compound & space group & functional & cell volume per atom [Å³/atom] & measured \\
\hline
wurtzite aluminium arsenide & #186 & PW91 & 24 & AlAs (F-43m): volume = 22.67 Å³/atom (diffraction) \\